{"formula": "(100) tetragonal CaRhSiN surface", "sg": "P4/nmm", "case": "7.7 Å thick", "xc": "rVV10", "remark": "doubtful: it includes the strain energy of another functional's geometry", "surface energy per unit area [J/m^2]": 1.4}
{"formula": "B2 MoW", "xc": "GGA-PBEsol", "vt (polycrystal) [km/s]": 3.077, "ΘD (elastic) [K]": 410.1}
{"formula": "(10-10) hexagonal LuRe2 surface", "sg": "P63/mmc", "case": "9.2 Å thick", "xc": "HSE06 hybrid DFT", "remark": "doubtful: it includes the strain energy of another functional's geometry", "surface energy per unit area [J/m^2]": 2.4}
{"formula": "SrGeF", "case": "(11-20) film, film thickness ~8 Å, plane indexed on the ordered lattice", "xc": "HSE06 hybrid DFT", "computed bandgap energy [eV]": 0.8}
{"formula": "tetragonal LaRhAl5", "sg": "P4/mmm", "case": "substitutional Hg on the Al site (3-fold site), 1 out of 20", "xc": "PET-MAD-S 1.6 (machine-learned potential)", "ΔE_sub [eV]": 0.7}
{"formula": "orthorhombic cesium copper tribromide", "sg": "C2221", "case": "neutral missing Cs atom (18-fold site), 40-atom supercell", "xc": "HSE06 hybrid DFT", "remark": "doubtful: a missing or small moment may come from starting with too little spin, or none", "computed largest Eg near the Fermi energy [eV]": 0.505, "computed E_LUMO − E_HOMO [eV]": 0.000, "expt.": "undoped CsCuBr3 (orthorhombic, face-sharing octahedral dimers, C2221): band gap = 1.8 eV (powder, 300 K, diffuse reflectance UV-Vis)"}
{"formula": "Mg3Ga2GeO8", "sg": "Cm", "case": "neutral Mg-on-Ga antisite (site 2 of 2), 28-atom cell, from the pure elements", "xc": "r2SCAN+rVV10", "formation enthalpy [eV]": 0.4}
{"formula": "NbNiB2", "sg": "Pnma", "case": "Al substituting for Ni, 25% Al", "xc": "r2SCAN meta-GGA", "cell parameter a [angstrom]": 6.127, "cell parameter along the b axis [angstrom]": 3.107, "c-axis lattice parameter [angstrom]": 8.199, "avg. dopant–NN distance (5 neighbors) [angstrom]": 2.197, "volume change per atom [%]": 2.088}
{"formula": "orthorhombic AgBiSF2", "sg": "Cmcm", "xc": "DFT-LDA", "computed largest Eg near the Fermi energy [eV]": 2.087, "computed E_LUMO − E_HOMO [eV]": 2.087}
{"formula": "(010) orthorhombic Ca6PdAu5 surface", "sg": "Cmmm", "case": "22.6 Å thick", "xc": "r2SCAN meta-GGA", "mean nearest-neighbour (NN) spacing [angstrom]": 3.042, "vertical distance between the film's topmost and bottommost nuclei [angstrom]": 20.37, "shortest interatomic distance [angstrom]": 2.949}
{"formula": "(11-20) rhombohedral KGdS2 surface", "sg": "R-3m", "case": "8.1 Å thick", "xc": "GGA-PBEsol", "electron affinity [eV]": 2.9}
{"formula": "(11-20) rhombohedral magnesium cyanamide surface", "sg": "R-3m", "case": "4.9 Å thick", "xc": "GGA-PBEsol", "computed bandgap energy [eV]": 3.1}
{"formula": "hexagonal Ti3Nb3GeSi2", "sg": "P-62m", "xc": "HSE06 hybrid DFT", "bulk elastic modulus [GPa]": 182}
{"formula": "rock-salt tantalum carbide", "case": "substitutional Sc on the Ta site, 1 out of 27", "xc": "r2SCAN meta-GGA", "density of states within about 0.4 eV of the Fermi energy [states/eV per atom]": 0.278}
{"formula": "cubic TiCr2", "sg": "Fd-3m", "case": "substitutional Hf on the Ti site, 1 out of 8", "xc": "GGA-PBEsol", "ΔE_sub [eV]": 0.1}
{"formula": "(001) orthorhombic Ag2In surface", "sg": "Cmcm", "case": "9.6 Å thick", "xc": "GGA-PBEsol", "workfunction [eV]": 4.4}
{"formula": "Pt4Zn3Ga", "sg": "I4/mmm", "case": "(100) surface, 10.0 Å film", "xc": "GGA-PBEsol", "density of states within about 0.2 eV of the Fermi energy [states/eV per atom]": 0.409}
{"formula": "(100) monoclinic NaAsS2 surface", "sg": "C2/c", "case": "13.2 Å thick", "xc": "HSE06 hybrid DFT", "surface energy per unit area [J/m^2]": 0.2}
{"formula": "HgTlCl", "case": "(100) film, film thickness ~9 Å, plane indexed on the ordered lattice", "xc": "GGA-PBEsol", "electron affinity [eV]": 3.9}
{"formula": "Y5Co2Pt", "sg": "Fmmm", "case": "Fe substituting for Co, 1 in 8", "xc": "r2SCAN meta-GGA", "remark": "doubtful: it includes the strain energy of another functional's geometry", "ΔE_sub [eV]": 0.9}
{"formula": "monoclinic lithium monophosphide", "sg": "P21/c", "case": "substitutional Na on the Li site (9-fold site), 1 out of 32", "xc": "GGA-PBEsol", "ΔE_sub [eV]": 0.6}
{"formula": "(11-20) hexagonal MgV4AlC2 surface", "sg": "P-6m2", "case": "7.3 Å thick", "xc": "r2SCAN+D3(BJ)", "surface energy per unit area [J/m^2]": 3.1}
{"formula": "(11-20) rhombohedral CdAl4Sb4S surface", "sg": "R3m", "case": "8.7 Å thick", "xc": "GGA-PBEsol", "valence band maximum below the vacuum level [eV]": 5.1}
{"formula": "(001) orthorhombic MgH2OCl2 surface", "sg": "Pnma", "case": "16.9 Å thick", "xc": "v2-sregTM", "computed lowest direct bandgap [eV]": 2.134}
{"formula": "(11-20) hexagonal HfZrAsP surface", "sg": "P-6m2", "case": "5.5 Å thick", "xc": "r2SCAN meta-GGA", "mean nearest-neighbour (NN) spacing [angstrom]": 2.517, "vertical distance between the film's topmost and bottommost nuclei [angstrom]": 4.031, "shortest interatomic distance [angstrom]": 2.436}
{"formula": "(11-20) rhombohedral ZnIn4P4S surface", "sg": "R3m", "case": "4.1 Å thick", "xc": "HSE12s", "valence band maximum below the vacuum level [eV]": 5.9}
{"formula": "ZrCuSiAs-type LaZnAsO", "case": "substitutional Cd on the Zn site, 1 out of 8", "xc": "r2SCAN+D3(BJ)+SOC", "ΔE_sub [eV]": 0.4}
{"formula": "monoclinic VMo3Ge5Si3", "sg": "Pm", "case": "substitutional Al on the Ge site (site 1 of 5), 1 out of 10", "xc": "MACE-MPA-0 (machine-learned potential)", "ΔE_sub [eV]": -0.1}
{"formula": "(001) tetragonal Ba2InO4 surface", "sg": "I4/mmm", "case": "13.2 Å thick", "xc": "r2SCAN meta-GGA", "mean nearest-neighbour (NN) spacing [angstrom]": 2.288, "vertical distance between the film's topmost and bottommost nuclei [angstrom]": 10.92, "shortest interatomic distance [angstrom]": 2.114}
{"formula": "Au3Al2", "sg": "Pnma", "case": "(100) surface, 11.9 Å film", "xc": "HSE06 hybrid DFT", "remark": "doubtful: it includes the strain energy of another functional's geometry", "surface energy per unit area [J/m^2]": 1.3}
{"formula": "HgB2C8N8", "sg": "P-3m1", "case": "sheet, 2 layers", "xc": "HSE06+D3", "computed lowest direct bandgap [eV]": 6.162}
{"formula": "monoclinic Ti4Tl3InSn4", "sg": "Cm", "xc": "PET-OMat-S (machine-learned potential)", "volume [Å^3/atom]": 22}